Computed values

As measured, TaCo2 (Fd-3m) has a volume of 12.59 Å³/atom (diffraction). PET-OMat-S (machine-learned potential) predicts that C14 TaCo2 (space group P6_3/mmc) has a volume of 12.6 Å³/atom.
DFT-r2SCAN predicts that a RhCo4(110) slab (space group I4/m) (7.9 Å film) has a magnetic moment of 1.72 μB/atom.
DFT (LDA) gives Pd3Hg (space group P6_3/mmc) a volume of 15.2 Å³/atom.
DFT-PBEsol gives a hcp Fe(0001) slab (space group P6_3/mmc) (5.8 Å film) (remark: doubtful) a mean distance to the nearest neighbour of 2.330 Å, a distance between the film's outermost nuclei of 3.720 Å and a shortest distance between two atoms of 2.330 Å.
PET-OMAD-S (machine-learned potential) predicts that a Ti4CN(100) slab (space group I-4m2) (8.3 Å film) has a surface energy of 1.94 J/m2.
WC predicts that a WTiN2(11-20) slab (space group P-3m1) (8.6 Å film) has a density of states within about 0.2 eV of the Fermi level of 0.452 states/eV per atom.
vdW-DF-C09 gives a FeB-type MnB(001) slab (space group Pnma) (4.1 Å film) (remark: doubtful) a density of states within about 0.2 eV of the Fermi level of 0.439 states/eV per atom, a spin polarisation near the Fermi level of 41.51 % and a largest spin moment on one atom of 2.689 μB.
GFN1-xTB (tight binding) gives B4P2AsBi (space group Pmm2) a volume of 13.9 Å³/atom.
DFT (LDA) predicts that the (010) surface of Ta5NbC3N3 (space group Amm2) (13.6 Å film) (remark: doubtful: it includes the strain energy of another functional's geometry) has a surface energy of 3.68 J/m2.
DFT-PBEsol gives the (010) surface of NaLaAg2Zn2 (space group Cm) (9.3 Å film) a work function of 3.48 eV.
DFT (LDA) gives a EuAl4(100) slab (space group I4/mmm) (4.3 Å film) a magnetic moment of 1.46 μB/atom.
DFT-r2SCAN gives BiRuO3 (space group R3c) a formation energy of -1.08 eV/atom.
r2SCAN+rVV10 gives an ultrathin sheet of 3R-MoSSe (space group R3m) (2 layers) (remark: doubtful) an electron affinity of 4.98 eV.
DFT-PBE predicts that a Zn dopant on a B site in calcite-type ScBO3 (1 in 8) has a substitution energy of 5.77 eV.
rev-vdW-DF2 gives Sn2Ge6SeS7 (space group Cm) a hole mass (harmonic mean over directions) of 0.488 m_e and an energy of mixing from SnGe3Se4 and SnGe3S4 in the Pm structure of 2.060 meV/atom.
LAK gives PdPtSi2 (space group Pmc2_1) (remark: doubtful: it includes the strain energy of another functional's geometry) a formation energy of -0.44 eV/atom.
PET-OMat-S+D3(BJ) (machine-learned potential) gives a neutral P vacancy in LiBeP (space group P4/nmm) (48-atom cell, from the pure elements) a formation energy of 3.03 eV.
DFT (LDA) gives the (11-20) surface of Sn3C2Ge (space group P3m1) (7.5 Å film) (remark: doubtful: it includes the strain energy of another functional's geometry) a surface energy of 1.02 J/m2.
DFT-PBEsol gives a Pb3SSeTe(11-20) slab (space group P3m1) (6.4 Å film) (remark: doubtful: it includes the strain energy of another functional's geometry) a surface energy of 0.52 J/m2.
MACE-MPA-0+D3(BJ) (machine-learned potential) gives a neutral Zn-site vacancy in B4 ZnO (36-atom cell, Zn-rich) a formation energy of 4.49 eV.
AM05 predicts that a neutral Na-site vacancy in Na3H6VO7 (space group R3) (34-atom cell, from the pure elements) (remark: doubtful: it includes the strain energy of another functional's geometry) has a formation energy of 4.58 eV.
DFT-PBEsol gives a WC-type MoC(11-20) slab (8.7 Å film) a density of states within about 0.2 eV of the Fermi level of 0.453 states/eV per atom.
DFT-r2SCAN gives Al2NAs (space group P-4m2) a computed band gap of 0.00 eV.
vdW-DF-C09 gives a neutral P vacancy (next to 4 Nb and 2 Ta) in TaNbP2 (space group Imm2) (36-atom cell, from the pure elements) (remark: doubtful: it includes the strain energy of another functional's geometry) a formation energy of 4.63 eV.
DFT-PBEsol gives the neutral C interstitial in MgCu2-type BaRh2 (24-atom cell) a density of states within about 0.4 eV of the Fermi level of 1.228 states/eV per atom.
DFT-PBEsol predicts that an InGaAlP3(010) slab (space group Imm2) (4.0 Å film) has a computed band gap of 1.67 eV.
HSE06@PBE gives an ultrathin sheet of ordered W0.5Mo0.5Te0.5Se1.5 (remark: doubtful) an ionization potential of 4.97 eV.
SCAN predicts that Ga3P2As (space group Imm2) has a computed band gap of 1.46 eV.
RPBE gives the (001) surface of MoCrSi2 (space group P21) (9.4 Å film) (remark: doubtful) a density of states within about 0.2 eV of the Fermi level of 0.758 states/eV per atom.
DFT-PBEsol predicts that a neutral P antisite on the Sb site in ordered Ga0.5Al0.5P0.5Sb0.5 (space group Cm) (under -1.5% of biaxial strain in the (10-10) plane (on the ordered crystal's own axes), 36-atom cell) has a mean outward shift of the defect site's first shell of neighbours of -0.200 Å and a largest shift of a host atom of 0.222 Å.
In the lab, VO2 (P42/mnm) shows a = 4.54 Å (rutile, X-ray diffraction) and a density of 4.65 g/cm³ (tetragonal, theoretical density). DFT-PBEsol predicts that rutile VO2 (space group P4_2/mnm) has a lattice constant a of 4.539 Å, a lattice constant c of 2.804 Å, a density of 4.769 g/cm³, a mean distance to the nearest neighbour of 1.905 Å and a shortest distance between two atoms of 1.905 Å.
SevenNet-0 (machine-learned potential) gives Si substituting for Ga (site 4 of 4) in Ga4Al4P3As5 (space group Pm) (1 in 8) a substitution energy of 0.71 eV.